Computed values

formula, space group, case, functional, volume [Å³ per atom], observed
Ba2SrSnO, P4/mmm, -, DFT (LDA), 29.0, -
AuScTe2, I-42d, -, SOGGA, 31.7, -
AgAlS2, R-3m, -, PET-MAD-S 1.6 (machine-learned potential), 19.7, AgAlS2 (P3m1): volume 18.14 Å³/atom (diffraction)
ordered Sc0.5Ga0.5N, Cm, -, DFT-PBEsol, 12.3, -
ZrMnAu4, C2/m, -, DFT-r2SCAN, 17.9, -
ordered Ba1.5Sr0.5PbS4, C2, -, DFT-r2SCAN, 30.3, -
Ta3Ga3B, Imm2, -, DFT-PBEsol, 14.4, -
HfVB4, Pmma, 2 + 2 superlattice, DFT-PBEsol, 8.8, -
VPtAl2, P4/mmm, -, PET-OMAD-S (machine-learned potential), 14.1, -
Ti3Mo2Pt, P4/mmm, at 4 GPa, EAM (force field), 16.1, -
Ru2Si3, I4/mmm, -, DFT-PBEsol, 12.8, Ru2Si3 (P-4c2): volume 13.47 Å³/atom (diffraction)
WMn2Pt, P4/mmm, +0.8% uniaxial strain along [110], DFT (LDA), 12.7, -
TaNb2S6H3, Cm, -, HSE06+D3(BJ), 14.0, -
NiAl2, Fm-3m, -, DFT-r2SCAN, 14.9, -
Sr4SbBiO, I4mm, -, DFT-HSE06, 31.3, -
Zn4SeS2Te, Cm, +3.6% uniaxial strain along [100], PET-OMat-S (machine-learned potential), 23.7, -
Mg2Sn2GeO8, C2, -, MACE-MPA-0+D3(BJ) (machine-learned potential), 11.9, -
ordered Al0.25Ga0.75N, Pm-3m, -, DFT-r2SCAN, 9.1, -
AgCd2AlO4, I-42m, -, PET-OMat-S (machine-learned potential), 14.9, -
BaCd2O3, P-3m1, -, DFT-PBEsol, 15.2, -
AgCuCdSnSe4, I-4, -, DFT (LDA), 24.9, -
L10 FePt, P4/mmm, +3% [100] uniaxial strain, PET-OMat-S (machine-learned potential), 14.2, unstrained FePt (P4/mmm): volume 13.80 Å³/atom (diffraction)
WZ GaAs, -, +3% equibiaxial strain in (11-20), GFN1-xTB (tight binding), 25.1, unstrained GaAs (F-43m): volume 22.59 Å³/atom (diffraction)
Ti3Mn, Immm, -, DFT-PBEsol, 14.7, -